Compound; Symmetry; Functional; Remark; E_form [eV/atom]; experiment
Ir1 P1 Te1; P213; DFT-LDA; -; -0.52; -
B2 La1 N1 Sb2; I4/mmm; HSE06 hybrid DFT; doubtful: it includes the strain energy of another functional's geometry; -0.06; -
ordered Rb0.5Na0.5SbS2; C2; GGA-PBEsol; -; -0.68; -
KLaF4; P4/mmm; HSE06 hybrid DFT; doubtful: it includes the strain energy of another functional's geometry; -3.90; -
ordered W0.5Mo0.5O2; Imm2; SCAN+rVV10; doubtful: it includes the strain energy of another functional's geometry; -1.63; -
Cu2 Mg1 S3 Si1 Te1; Cm; r2SCAN+rVV10; -; -0.72; -
Sr4P3N; Cm; GGA-PBEsol; -; -0.79; -
As2 Ca1; P21/m; MACE-MPA-0 (machine-learned potential); -; -0.73; -
C4 Mo2 Ta1 W1; Pmm2; HSE06 hybrid DFT; doubtful: it includes the strain energy of another functional's geometry; -0.21; -
Al2 Ti1 Zn1; I4/mmm; r2SCAN meta-GGA; -; -0.27; Al2 Ti1 Zn1 (alloy, Pm-3m): formation enthalpy = -140 kJ/mol (300 K, direct drop calorimetry)
Ga2 Hf2 Mo1 V1; P-4m2; r2SCAN meta-GGA; -; -0.44; -
Br1 Cl5 Cs2 Ge1; I4mm; r2SCAN meta-GGA; -; -1.62; -
Au2 Cs2 Hf1 S1 Se3; P1; rev-vdW-DF2; doubtful: it includes the strain energy of another functional's geometry; -0.97; -
Ba2 Hf1 Mn1 O6; Fm-3m; HSE06 hybrid DFT; not the ground state; -2.83; -
Cu1 Rh1 Si2 Ti1; I-4m2; BEEF-vdW; -; -0.51; -
ordered GaP0.75As0.25; Amm2; optB86b-vdW; -; -0.38; -